Task: estimate the revPBE result for CdFeO2 (P4/mmm).
Answer: net magnetization 0.79 Bohr magnetons per atom

Task: estimate the optB88-vdW result for B1 ZrN.
Answer: elastic stiffness constant C44 118.7 GPa, polycrystalline Poisson's ratio ν (Hill average) 0.251, polycrystalline longitudinal sound velocity 7.968 km/s, transverse sound velocity v_t of the polycrystalline aggregate 4.597 km/s and Debye temperature from elastic wave velocities 661.0 K
Measurements on it find a C44 of 138 GPa (295 K, neutron scattering), a Poisson's ratio of 0.25 and a Debye temperature of 515 K (B1, calorimetric, computed per mole of metal atoms, not per mole of all atoms, low-temperature specific heat).

Q: What does PBE+D3(BJ) give for InGaSb2 (P3m1) (remark: doubtful)?
A: The VRH shear modulus G is 23.22 GPa, the Young's modulus (Voigt–Reuss–Hill average) is 59.32 GPa, the elastic stiffness constant C11 is 77.07 GPa, the elastic stiffness constant C12 is 30.42 GPa, the elastic stiffness constant C13 is 22.33 GPa and the elastic stiffness constant C33 is 95.85 GPa.

Q: What does DFT (LDA) give for GaB5N3P3 (P3m1) (at p = 4.5 GPa)?
A: The average volume per atom is 9.2 Å³ per atom.

Task: estimate the MS2 result for SrBi2O6 (P-31m).
Answer: average volume per atom 16.2 Å³ per atom
In the lab, it shows a volume of 15.77 Å³/atom (diffraction).

Q: What does DFT-PBE give for V2O5 (Cmmm)?
A: The average volume per atom is 11.7 Å³ per atom.
In experiments on V2O5 (Pmmn), the volume is 12.65 Å³/atom (diffraction).

Task: estimate the PBE+D3(BJ) result for Al3B5N8 (Pm) (at p = 2 GPa).
Answer: CBM effective mass 1.20 m₀

Task: estimate the DFT (r2SCAN) result for Ba2ZrSnO6 (P4/mmm) (+1% axial strain in the [100] direction) (remark: doubtful).
Answer: direction-averaged hole mass m_h (harmonic mean) 1.395 m₀

Q: What does DFT-PBE give for cubic spinel ZnIn2O4 (-1.2% axial strain in the [001] direction)?
A: The calculated density is 6.449 g/cc, the mean nearest-neighbour (NN) spacing is 2.095 Å, the shortest Zn nearest-neighbour distance is 2.054 Å, the distance from zinc to the furthest atom in its first coordination sphere is 2.054 Å and the mean strain normal to the load axis is 0.426 %.

Task: estimate the SCAN result for In4AlP5 (Imm2) (under biaxial strain of -2.4% in the (100) plane).
Answer: calculated VBM–CBM gap 1.32 eV
Experiment gives Al0.2In0.8P (P63mc) a band gap of 1.8 eV (nanostructure, 300 K, broad cathodoluminescence peak assigned to the shell).

Task: estimate the PBE+U result for Gd3Ag2Cd6 (Im-3m).
Answer: formation energy per atom -0.19 eV per atom

Task: estimate the PET-OMat-S (machine-learned potential) result for Y3Sc2Al3N8 (Cm).
Answer: formation energy per atom -1.49 eV per atom